Computed values

Calculations on TiW₅Sb₂ (P4̄m2) with PBEsol yield a calculated band gap E_g of 0.00 eV. Calculations on SnHgSe₂ (R3m) with PBEsol yield a single-crystal elastic constant C44 of 3.01 GPa and a polycrystalline Poisson's ratio ν (Hill average) of 0.414. Calculations on fluorite-type platinum dialuminide (Fm3̄m) (uniaxially strained by +2.4% along [111]) with HSE06 yield an average volume per atom of 17.3 A^3/atom. In the lab, unstrained PtAl2 (Fm-3m) shows a volume of 17.20 Å³/atom (diffraction). With rev-vdW-DF2, we obtain for Lu3Zr (Pm-3m) a ΔE_f of 0.05 eV atom⁻¹. With r2SCAN+rVV10, we obtain for Zr₄NiPd (I422) a ΔE_f of -0.39 eV atom⁻¹. Calculations on TaNb₃AsSb₃ (Pmm2) with PBEsol yield a density of states N(E) averaged over approximately E_F ± 0.2 eV of 0.244 states/eV per atom, a G_VRH of 67.76 GPa, a VRH-averaged elastic modulus E of 176.5 GPa, a polycrystalline Poisson's ratio ν (Hill average) of 0.302, a polycrystalline longitudinal sound velocity of 5.039 km/s and a polycrystalline transverse sound velocity of 2.683 km/s. With HSE06, we obtain for LaCdSi₂ (P3̄m1) a ΔE_f of -0.40 eV atom⁻¹. With DD-PBE0, we obtain for zinc oxide (ZnO) (R3m) a calculated E_g (direct) of 2.389 eV. In the lab, ZnO (P63mc) shows a band gap of 3.3 eV (298 K). Calculations on Be₂Cd₃SeS₄ (Cm) with PBEsol (remark: without LO-TO splitting) yield a highest-frequency Γ mode without LO–TO splitting of 545 1/cm. Calculations on akimotoite (magnesium metasilicate) (R3̄) (uniaxially strained by -1.5% along [11̄00]) with r2SCAN yield an average volume per atom of 8.7 A^3/atom. As measured, unstrained MgSiO3 (R-3) has a volume of 8.75 Å³/atom (diffraction). With OFR2, we obtain for MgMnPt2 (Pmmm) (+0.75% uniaxial strain along [110]) a density of states N(E) averaged over approximately E_F ± 0.4 eV of 0.332 states/eV per atom and a largest on-site spin moment of 3.973 μB. Calculations on Cs₂SiCl₆ (Fm3̄m) with PBEsol yield a calculated E_g (direct) of 3.319 eV. Calculations on Zn5Se2Te3 (I-4m2) with MVS yield a calculated band gap E_g of 2.41 eV. Calculations on ordered GaAs₀.₈Sb₀.₂ (Imm2) with PBEsol (remark: without LO-TO splitting) yield a highest-frequency Γ mode without LO–TO splitting of 260 1/cm. With r2SCAN, we obtain for CuGe₂As₃ (Cc) (at the lattice parameters of CuSn₂As₃) a lowest zone-center optical phonon frequency (negative if imaginary) of 65.09 1/cm. Calculations on TaAl (P6₃/mmc) with PET-OMAD-S (machine-learned potential) (remark: without LO-TO splitting) yield a highest-frequency Γ mode without LO–TO splitting of 354 1/cm. With PBEsol, we obtain for MgGaNO (Pca2₁) an average volume per atom of 11.8 A^3/atom. Calculations on Zr₂Ni₄ZnAl (P3̄m1) with PBEsol yield a single-crystal elastic constant C33 of 251.0 GPa, a single-crystal elastic constant C44 of 58.54 GPa, a polycrystalline Poisson's ratio ν (Hill average) of 0.332, a polycrystalline longitudinal sound velocity of 5.712 km/s, a polycrystalline transverse sound velocity of 2.867 km/s and a θ_D^el of 395.9 K. Calculations on 3R-molybdenum disulfide (R3m) (uniaxially strained by -1% along [11̄00]) with PET-MAD-S 1.6+D3(BJ) (machine-learned potential) yield a lowest zone-center optical phonon frequency (negative if imaginary) of 263.2 1/cm. Calculations on Be₂CdZn₃Te₆ (P3m1) (sheared by +3% between the [11̄00] and [112̄0] axes) with r2SCAN yield a lowest zone-center optical phonon frequency (negative if imaginary) of 24.95 1/cm, an average ε_∞ of 7.483 and a directionally averaged long-wavelength refractive index of 2.736. Calculations on ZnPbP2 (I-42d) with GAM yield an average volume per atom of 24.8 A^3/atom. Calculations on ZrGa (P4/mmm) with BEEF-vdW yield a ΔE_f of -0.51 eV atom⁻¹. Calculations on MgSn₅ (P6̄2m) (uniaxially strained by +2.25% along [0001]) with LDA yield an average volume per atom of 25.1 A^3/atom. With MACE-MPA-0+D3(BJ) (machine-learned potential), we obtain for Be₂Zn₃Se₃Te₂ (R3m) (remark: without LO-TO splitting) a highest-frequency Γ mode without LO–TO splitting of 527 1/cm. Calculations on KNa2P (Pmmn) (+1.5% biaxial strain in the (001) plane) with PET-OMAD-S (machine-learned potential) (remark: without LO-TO splitting) yield a highest-frequency Γ mode without LO–TO splitting of 225 1/cm. Calculations on BeCdSn₂SbAs₃ (Cm) (under biaxial strain of -3.6% in the (001) plane, other dimensions fixed) with PBEsol yield a strain energy per atom of 29.84 meV atom⁻¹ and an average in-plane stress (σ_xx + σ_yy)/2 (tensile > 0) of -5.515 GPa. Calculations on Y₂In₂GaN₅ (R3̄m) (at the lattice parameters of Sc₂In₂GaN₅) with r2SCAN yield a lowest zone-center optical phonon frequency (negative if imaginary) of 88.62 1/cm, an average ε_∞ of 7.692, a directionally averaged long-wavelength refractive index of 2.773 and an optical anisotropy Δn (n_e − n_o) of -0.070. With PBEsol, we obtain for LuScTi₄Co₆ (I4/mmm) (at 7.5 GPa) a calculated band gap E_g of 0.00 eV. With HSE06, we obtain for ordered Ga₀.₈In₀.₂ (C2/m) a calculated band gap E_g of 0.00 eV. With HSE06, we obtain for Ca₆CuAu₂Bi₃ (Immm) (remark: doubtful: the k-points may have missed a band edge, or a crossing of bands) a calculated band gap E_g of 0.15 eV. Calculations on LaNiGa₃ (I4mm) with MACE-MPA-0 (machine-learned potential) (remark: without LO-TO splitting) yield a highest-frequency Γ mode without LO–TO splitting of 227 1/cm. Calculations on Rb₂CsTcO₄ (I4̄) with LDA (remark: doubtful) yield an average ε_∞ of 3.497 and a directionally averaged long-wavelength refractive index of 1.870.